First-principles data

Hf5MnRh4 (P4/mmm) was studied in r2SCAN, where its mass density equals 13.39 g/cm³, its mean NN distance equals 2.777 angstrom, its a equals 3.214 angstrom, its c-axis lattice parameter equals 16.32 angstrom and its mean distance between the hafnium site and the 14 closest atoms equals 2.983 angstrom.

PbSe6Sn5 (C2/m, No. 12) was studied in optB88-vdW (remark: doubtful: it includes the strain energy of another functional's geometry), where its ΔEf equals -0.51 eV atom⁻¹.

Ni6Zr7 (R-3m, No. 166) was studied in HSE06, where its cell volume per atom equals 16.5 Å³/atom.

Within PBEsol, Ag2GeMgTe4 (Ama2, No. 40) is found to have a calculated band gap Eg of 0.00 eV.

LaMg5 (F-43m) was studied in HSE06, where its N(E) within ~0.2 eV of EF equals 0.470 states/eV per atom.

Within r2SCAN+D3(BJ), BiP4Sb3Se4 (P1, No. 1) is found to have a ΔEf of -0.02 eV atom⁻¹.

C5Ge3Sn8 (Pm, No. 6) was studied in PBEsol, where its ΔEf equals 0.63 eV atom⁻¹.

In the lab, unstrained Nb2O5 (C2/c) shows a volume of 11.91 Å³/atom (diffraction). N-Nb2O5 (-3.6% biaxial strain in the (001) plane) was studied in optB88-vdW, where its cell volume per atom equals 13.4 Å³/atom.

MnNiO8Te2 (P-3m1, No. 164) was studied in HSE06 (remark: doubtful: the run may have ended in a false, metastable or unconverged electronic or spin state), where its net magnetization equals 0.25 μB/atom.

GaLaO4Sr (I4mm, No. 107) (on the lattice of SrLaAlO4) was studied in DSH, where its calculated minimum vertical band gap equals 6.188 eV.

In the lab, Fe3Ge (P63/mmc) shows a volume of 12.21 Å³/atom (diffraction). Within PBEsol, D019 Fe3Ge (P63/mmc) is found to have a cell volume per atom of 11.5 Å³/atom.

In experiments on AsLiMn (P4/nmm), a = 4.263, c = 6.179 Å (diffraction) and the density is 4.02 g/cm³ (LiMnP type, measured density). Within PBEsol, AsLiMn (P4/nmm, No. 129) is found to have an a of 4.070 angstrom, a c-axis lattice parameter of 6.039 angstrom, a mass density of 4.543 g/cm³, a mean NN distance of 2.513 angstrom, a minimum first-shell distance around Mn of 2.469 angstrom and a distance from Mn to its farthest first-shell neighbor of 2.469 angstrom.

Within HSE06+D3, C5H5NO (P41212, No. 92) (at 4 GPa) is found to have a calculated band gap Eg of 4.25 eV.

Within HSE06, Al4In2N5P (P3m1, No. 156) is found to have a calculated band gap Eg of 0.00 eV.

Cs2I6KV (Fm-3m, No. 225) was studied in r2SCAN, where its cell volume per atom equals 45.5 Å³/atom.

Within HSE06+BSE, LiMoO4Rb (P31c, No. 159) is found to have a binding energy of the first direct exciton of 3.190 eV, a spectral position of the lowest-energy bright exciton of 4.196 eV and a n(589 nm) with excitonic effects of 1.720.

Experimentally, InP (Fm-3m) has a bulk modulus of 130 GPa (NaCl, high-pressure phase, extrapolated to zero pressure, ADXD). rock-salt InP was studied in PET-OMAD-S (machine-learned potential), where its bulk elastic modulus equals 80 GPa.

Within HSE06, Ruddlesden–Popper Ba3Hf2S7 (I4/mmm, No. 139) is found to have a ΔEf of -2.08 eV atom⁻¹.

Within LAK, NbGeO4 (Cmmm) (remark: doubtful: it includes the strain energy of another functional's geometry) is found to have a ΔEf of -2.39 eV atom⁻¹.

Within SCAN, LaO4Sb (I41/a, No. 88) (remark: doubtful: it includes the strain energy of another functional's geometry) is found to have a ΔEf of -2.60 eV atom⁻¹.

O8PbSrW2 (I-4, No. 82) (on the lattice of BaSrW2O8) was studied in GAM, where its electron band mass equals 1.29 mₑ.

Within DD-r2SCANH, Sn6H16O4P2 (P-1) is found to have a calculated minimum vertical band gap of 3.941 eV.

Within PBEsol, CuB2SiO6 (R-3) is found to have a cell volume per atom of 8.2 Å³/atom.

Ti4NiGaN2 (P-6m2) (-1.5% uniaxial strain along [1-100]) was studied in PET-OMat-S (machine-learned potential), where its cell volume per atom equals 12.4 Å³/atom.